Calculated properties

compound & symmetry & system & functional & remark & result & experimental value \\
\hline
Sc2Ti2SiGe & Imma & - & HSE06 & - & bulk modulus 110 GPa & - \\
ScInGa$_2$N$_4$ & P3m1, #156 & - & r2SCAN & - & theoretical band gap 1.5 eV & - \\
Ti2InN & R3m & - & r2SCAN & - & phonon-limited resistivity at 300 K 34 μΩ cm & - \\
SnSi$_3$ & Cmcm, #63 & (001) plane strained biaxially by -2% & LDA & - & volume 22 Å³/atom & - \\
Pb6CdTe7 & I4/mmm & - & LC-ωPBE & - & volume 33 Å³/atom & - \\
CsCl-type CoGa & - & - & HSE06 & - & volume 11 Å³/atom & volume 11.92 Å³/atom (diffraction) \\
Cr$_6$Al$_2$GaC$_3$ & C2/m, #12 & - & PBEsol+SOC & - & density of states within about 0.4 eV of the Fermi level 0.884 states/eV per atom; largest spin moment on one atom 0.694 μB; largest orbital moment on one atom, in size 0.006 μB & - \\
NiCu$_3$In$_2$ & P$\bar{3}$m1, #164 & (10$\bar{1}$0) plane strained biaxially by +2.4% & PBEsol & - & density of states within about 0.2 eV of the Fermi level 0.320 states/eV per atom; mean in-plane stress, positive in tension 3.207 GPa & - \\
Ti$_3$C$_2$ & R$\bar{3}$c, #167 & keeping the Mo$_3$C$_2$ lattice & PBEsol & - & phonon-limited resistivity at 300 K 46 μΩ cm & - \\
BiInTe$_2$ & R$\bar{3}$m, #166 & - & r2SCAN & - & elastic constant C44 35.92 GPa; Poisson's ratio (Hill average) 0.218; longitudinal speed of sound in a polycrystal 2.978 km/s; transverse speed of sound in a polycrystal 1.788 km/s; elastic Debye temperature 182.3 K & - \\
GeSn3S7Se & P3m1 & on the lattice of HfSn3S7Se & TPSS & - & theoretical band gap 0.3 eV & - \\
Ag4InSn3Sb4 & Pm & - & SG4 & - & energy of formation 0.0 eV/atom & - \\
Pb$_3$SSe$_2$ & P$\bar{3}$m1, #164 & - & PBEsol & - & volume 27 Å³/atom & - \\
Hf2NbIn & P4/mmm & - & PBEsol & doubtful & mean Fermi velocity 3.782 10⁵ m/s; Drude plasma energy (along c) 3.102 eV; resistivity times mean free path, ρλ (along c) 21.15 10⁻¹⁶ Ω m² & - \\
Sn$_3$Se$_4$Te$_2$ & P$\bar{3}$m1, #164 & - & r²SCAN+D3(BJ) & - & density of states within about 0.2 eV of the Fermi level 0.151 states/eV per atom & - \\
Nb$_3$W$_2$Mo$_4$ & P$\bar{3}$m1, #164 & - & PBEsol & - & elastic constant C44 129.7 GPa; Poisson's ratio (Hill average) 0.315; longitudinal speed of sound in a polycrystal 5.829 km/s; transverse speed of sound in a polycrystal 3.030 km/s; elastic Debye temperature 400.5 K & - \\
MgBi2O6 & C2/m & - & PBEsol & - & volume 14 Å³/atom & - \\
LaAg2Pt3 & Cmmm & - & r2SCAN & - & phonon-limited resistivity at 300 K 18 μΩ cm & - \\
K$_4$BeP$_2$ & R$\bar{3}$m, #166 & - & evGW0@r²SCAN & - & theoretical band gap 2.6 eV & - \\
Ge$_3$Si$_2$C & P3m1, #156 & (10$\bar{1}$0) plane strained biaxially by -0.5% & SevenNet-0 (machine-learned potential) & without LO-TO splitting & top optical phonon 680 cm-1 & - \\
Ba2O2Te & C2/m & - & MACE-MPA-0 (machine-learned potential) & without LO-TO splitting & top optical phonon 887 cm-1 & - \\
LiFe$_2$Si & Fm$\bar{3}$m, #225 & - & r2SCAN & doubtful & elastic constant C11 -81.35 GPa; elastic constant C12 160.8 GPa; elastic constant C44 -247.2 GPa & - \\
TiNb$_5$ & C2/m, #12 & - & HSE06 & - & volume 18 Å³/atom & - \\
AlB2-type ScB$_2$ & P6/mmm, #191 & -1.5% [0001] uniaxial strain & SevenNet-0 (machine-learned potential) & - & lowest optical phonon at the zone centre (negative if imaginary) 316.1 cm⁻¹ & - \\